Calculated properties

Calculations on La<sub>16</sub>FeCu<sub>15</sub>Sb<sub>32</sub> in I-42m with r2SCAN+rVV10 yield a shear modulus of 37 GPa and an elastic modulus (E) of 94 GPa.
Calculations on YFeAl4 in P21/m (elements: metals) with DFT (r2SCAN) (remark: another defect is cheaper) yield a formation energy of the most stable exchange antisite pair of 1.00 eV.
With DFT (r2SCAN), we obtain for KAg<sub>11</sub>V<sub>12</sub>F<sub>72</sub> in C2/m a mass density of 3.86 g/cm^3, a formation energy with respect to competing phases of 11 meV/atom and an E<sub>coh</sub> per atom of 4.17 eV per atom.
Calculations on corundum (Al<sub>2</sub>O<sub>3</sub>) with an optimally tuned hybrid yield a computed energy band gap of 9.84 eV. Experimentally, Al2O3 (R-3c) has a band gap of 9.0 eV (α (corundum), approximate value).
Calculations on beta-VTeO<sub>4</sub> with r2SCANh (remark: the magnetic order is undecided) yield a maximum local magnetic moment of 0.70 μB, a saturation magnetization of 0.14 T and a min(E<sub>non</sub>-FM) − E<sub>FM</sub> of 0.0 meV per magnetic atom.
With DFT (r2SCAN), we obtain for the (21-30) surface of BaPt<sub>5</sub> in P6/mmm a surface energy γ of 1.49 J/m^2.
With DFT (r2SCAN), we obtain for the (10-10) surface of LaCo<sub>4</sub>B in P6/mmm a surface energy γ of 1.69 J/m^2.
With DFT (r2SCAN), we obtain for the (101) surface of ZnRuO<sub>4</sub> in P2/c a WF of 6.38 eV.
Calculations on the (100) surface of perovskite LuGaO<sub>3</sub> with DFT (r2SCAN) yield a surface energy γ of 1.61 J/m^2.
With r2SCAN+rVV10, we obtain for C-type Sc<sub>2</sub>O<sub>3</sub> a V/N of 11.8 A^3/atom. When Sc2O3 (Ia-3) is measured, the volume is 11.89 Å³/atom (296 K, diffraction).
With DFT (r2SCAN), we obtain for the (0001) surface of Ti<sub>2</sub>CSb in P6<sub>3</sub>/mmc a surface energy γ of 1.11 J/m^2.
Calculations on ReHg8As7P8 in P1 with r2SCAN+rVV10 yield a shear modulus of 14 GPa and an elastic modulus (E) of 38 GPa.
Calculations on Sc<sub>6</sub>AsS<sub>5</sub> in C2/m with DFT (r2SCAN) yield a shear modulus of 60 GPa and an elastic modulus (E) of 150 GPa.
With r2SCAN+U, we obtain for La2FeGaO6 in P21/c a compression modulus of 177 GPa.
With the study of doping limits (r2SCAN+rVV10, against HSE06's band edges), we obtain for SnSb4Te7 in P-3m1 a p-type dopability limit above the valence band edge of -0.24 eV and an n-type pinning energy below the CBM of 0.39 eV.
Calculations on a Cl interstitial (Cl<sub>i</sub>) in Ba<sub>2</sub>Nb<sub>5</sub>O<sub>9</sub> in P4/mmm with DFT (r2SCAN) (remark: with one O atom pushed out of its site, with the framework broken) yield a binding energy of a single interstitial Cl atom of -1.20 eV.
With DD-RSH-CAM with spin-orbit coupling, we obtain for CdS<sub>2</sub>O<sub>6</sub>F<sub>2</sub> in P-3 a computed energy band gap of 10.08 eV.
With DFT (r2SCAN), we obtain for Sr<sub>8</sub>Pd<sub>23</sub>HfO<sub>32</sub> in I-4m2 a magnetic moment per atom of 0.00 μ_B/atom.
Calculations on the (221) surface of Hf<sub>2</sub>Ni<sub>2</sub>Pd in P4/mbm (spin-paired calculation) with DFT (r2SCAN) yield a surface energy γ of 2.13 J/m^2.
With r2SCAN+rVV10, we obtain for Ba2GeO4 in Pna21 a V/N of 16.7 A^3/atom.
Calculations on Yb<sub>3</sub>PbO in Pm-3m with r2SCAN, harmonic yield a r2SCAN wavenumber of the lowest Γ-point optical phonon (negative when imaginary) of 77 cm^-1, a highest q = 0 phonon frequency from the analytic part of the r2SCAN dynamical matrix of 285 cm^-1, a r2SCAN minimum phonon frequency ω<sub>min</sub> over cell-doubling modes (< 0 if imaginary) of 36 cm^-1, a frequency of the leading phonon instability in r²SCAN (negative, 0 if no mode is unstable) of 0 cm^-1, a highest phonon frequency calculated with r2SCAN of 353 cm^-1 and a centre of gravity of the r²SCAN vibrational density of states of 130 cm^-1.
Calculations on Ba<sub>2</sub>CaSeO<sub>6</sub> in Fm-3m with the study of doping limits (r2SCAN, against HSE06's band edges) yield a p-type dopability limit above the valence band edge of 0.89 eV and an n-type pinning energy below the CBM of 1.54 eV.
With DFT (PBEsol), we obtain for the (0001) surface of Ti2GaC MAX phase in P63/mmc a surface energy γ of 2.22 J/m^2.
Calculations on Rb<sub>2</sub>Pt(CN)<sub>4</sub> in Imma with DD-r2SCANH with spin-orbit coupling yield a computed energy band gap of 4.82 eV.